r2SCAN-L run on Fe3Al2Si4 (Cmcm) finished: mean atomic volume = 12.3 Å^3/atom [expt.: volume = 12.81 Å³/atom (293 K, diffraction)]